Computed values

La$_{4}$MgOS$_{6}$ [P6$_{3}$mc], under uniaxial strain of +3% in the [0001] direction by PBE => theoretical minimum direct band gap 2.763 eV
Ti2Pt3Se10 [P-3m1], +2.4% biaxial strain in the (0001) plane, other dimensions held by PBE+D3(BJ) (remark: doubtful) => electronic density of states near the Fermi level (within about 0.4 eV) 0.318 states/eV per atom
antifluorite Li2S [Fm-3m] by PBE => theoretical band gap 3.40 eV
hexagonal LaCl3 [P63/m], at 2 GPa by PBEsol => theoretical band gap 4.08 eV [experimental value: LaCl3 (P63/m) at ambient pressure: band gap 7.0 eV]
BeS$_{3}$ [P$\bar{4}$2$_{1}$m] by PBEsol => density 2.256 g/cc, average nearest-neighbour interatomic distance 2.116 Å, cell parameter a 6.071 Å, unit-cell parameter c 4.201 Å, mean distance d$_{avg}$ of the 12 nearest atoms from the Be site 3.212 Å
Ba2VNbO6 [P4/mmm] by LDA => magnetic moment per atom 0.00 μ_B/atom
Al2SeS, sheet, on the lattice of Ga2SeS by r2SCAN => ionization potential 6.15 eV
In$_{3}$P$_{2}$As [Cm] by r²SCAN+D3(BJ) (remark: doubtful: it includes the strain energy of another functional's geometry) => formation energy per atom -0.36 eV atom⁻¹
SiC [I$\bar{4}$m2], (001) plane strained biaxially by +2%, remaining dimensions unchanged by r2SCAN => electronic density of states near the Fermi level (within about 0.2 eV) 0.256 states/eV per atom, average in-plane stress (σ$_{xx}$ + σ$_{yy}$)/2 (tensile > 0) 6.128 GPa
Al$_{2}$Ga$_{2}$PAs$_{3}$ [Pm] by PBEsol => volume per atom 22.1 A^3/atom
CdCuW2O8 [P2] by PET-OMat-S (machine-learned potential) => lowest zone-center optical phonon frequency (negative if imaginary) 74.33 cm^-1
InGa3AlN5 [Cm] by SevenNet-l3i5+D3(BJ) (machine-learned potential) => volume per atom 12.0 A^3/atom